Calculated properties

At the r2SCAN+U level, triclinic CaMn₄O₈ (space group No. 2) shows an atomic volume of 12.7 Å3/atom.
At the r2SCAN+U level, monoclinic AgCuF₃ (space group No. 15) shows an atomic volume of 12.4 Å3/atom.
According to r2SCAN, hexagonal Na₈GeO₆ (space group No. 185) has an atomic volume of 14.2 Å3/atom.
At the r2SCAN level, monoclinic KNa₂SnF₈ (space group No. 10) shows an atomic volume of 15.6 Å3/atom.
According to r2SCAN, tetragonal RuPt₂Al₃ (space group No. 123) has an atomic volume of 13.9 Å3/atom.
At the r2SCAN level, rhombohedral Mg₃HfNi₈ (space group No. 160) shows an atomic volume of 12.9 Å3/atom.
According to r2SCAN, Sc6ZnSb2 (space group P-62m) has an atomic volume of 22.9 Å3/atom.
At the r2SCAN level, tetragonal V₂IrPd (space group No. 123) shows an atomic volume of 13.8 Å3/atom.
According to r2SCAN, monoclinic tin tungstate (space group No. 13) has an atomic volume of 15.6 Å3/atom. When SnWO4 (Pnna) is measured, the volume is 13.65 Å³/atom (diffraction).
At the r2SCAN+rVV10 level, monoclinic Cs₂Ho₂NpSe₆ (space group No. 12) shows an atomic volume of 34.1 Å3/atom.
According to r2SCAN+rVV10, Fr2NaScCl6 (space group Fm-3m) has an atomic volume of 28.8 Å3/atom.
At the r2SCAN level, tetragonal Sm₂Ru₅Ga₉ (space group No. 139) shows an atomic volume of 16.0 Å3/atom. Measurements on it find a volume of 16.05 Å³/atom (293 K, diffraction).
According to r2SCAN+U+rVV10, monoclinic CsRbNiCl₄ (space group No. 11) has an atomic volume of 30.2 Å3/atom.
According to r2SCAN+U, triclinic Li₂PbUCl₈ (space group No. 2) has an atomic volume of 28.8 Å3/atom.
According to r2SCAN, orthorhombic NaCuUSe₃ (space group No. 63) has an atomic volume of 24.4 Å3/atom.
At the r2SCAN+rVV10 level, rhombohedral Y₈CAs₃Te₃ (space group No. 166) shows an atomic volume of 27.2 Å3/atom.